We ran r2SCAN meta-GGA on Fe₃Ni₂ (P4/mmm, #123) and found that its E_form is -0.1 eV per atom.
We ran r2SCAN+rVV10 on Ca₅P₈ (C2/m, #12) and found that its E_form is -1.1 eV per atom.
We ran r2SCAN meta-GGA on Hf₅Sn₃ (P6₃/mcm, #193) and found that its E_form is -0.4 eV per atom.
We ran r2SCAN meta-GGA on Zr2Ga (I4/mcm) and found that its E_form is -0.5 eV per atom. Experimentally, it has a formation enthalpy of -160.2 kJ/mol (powder, high-temperature direct synthesis calorimetry).
When LaRhAl (Pnma, #62) is calculated with r2SCAN meta-GGA, the E_form is -0.9 eV per atom.
When c-BP is calculated with HSE06 hybrid DFT, the E_form is -0.5 eV per atom. Experiment gives BP (F-43m) a formation enthalpy of -27.6 kcal/mol, or -0.598 eV/atom (cubic, 298 K).
When ScV₃O₉ (C2/c, #15) is calculated with r2SCAN+U, the E_form is -2.7 eV per atom.
When MnGa₄ (Im3̄m, #229) is calculated with r2SCAN meta-GGA, the E_form is -0.1 eV per atom.
We ran r2SCAN+rVV10 on LiNiSbO₄ (Imma, #74) and found that its E_form is -1.7 eV per atom.
We ran r2SCAN meta-GGA on Ag₂Ga₂TeS₃ (C2, #5) and found that its E_form is -0.5 eV per atom.
We ran r2SCAN meta-GGA on D019 Co₃Pt and found that its E_form is -0.1 eV per atom.
We ran r2SCAN meta-GGA on NaBaScSi₂O₇ (P2₁/m, #11) and found that its E_form is -3.2 eV per atom.